tetragonal Mg4CdS4Se (I-4m2), (110) in-plane biaxial strain of -4.5%, no out-of-plane cell relaxation by PBEsol+D3 -> computed smallest direct gap 2.935 eV
trigonal magnesium zinc oxide MgZn2O3 (P3m1) by WC -> computed smallest direct gap 1.202 eV; vs measured: MgZn2O3 (alloy, P63mc): band gap = 3.99 eV (film, optical transmission)
orthorhombic indium sulfide InS (Pnnm), (001) in-plane biaxial strain of +1%, no out-of-plane cell relaxation by DFT-HSE06 -> computed smallest direct gap 2.488 eV; vs measured: unstrained InS (Pnnm): smallest direct gap = 2.45 eV (single crystal, 290 K, electroreflectance)
trigonal magnesium zinc telluride MgZn5Te6 (P3m1) by PBEsol+U -> computed smallest direct gap 1.606 eV
trigonal HgCd3S2Se2 (P3m1) by EV93 -> computed smallest direct gap 0.695 eV
scheelite-type ScVO4 (I41/a), +0.75% biaxial strain in the (001) plane by DFT-PBEsol -> computed smallest direct gap 2.388 eV; vs measured: unstrained ScVO4 (I41/amd): optical gap = 3.49 eV (77 K, lowest band of the luminescence excitation spectrum)
orthorhombic scandium gallium aluminum nitride ScGaAlN3 (Imm2) by DFT-HSE06 -> computed smallest direct gap 3.310 eV
tetragonal GeSi7C8 (P-4m2), with the lattice vectors of SnSi7C8 by DD-RSH-CAM -> computed smallest direct gap 2.500 eV
orthorhombic Pb4SeTe3 (Cmmm) by QSGW -> computed smallest direct gap 0.688 eV
orthorhombic magnesium zinc oxide Mg3ZnO4 (Cmmm), P = 2 GPa by mBJ -> computed smallest direct gap 5.422 eV
cubic sodium yttrium osmium hydride NaYOsH6 (F-43m) by DFT-PBEsol -> computed smallest direct gap 2.794 eV
monoclinic scandium indium aluminum nitride ScInAl2N4 (C2/m), (001)-plane biaxial strain: -1% by DFT-HSE06 -> computed smallest direct gap 3.343 eV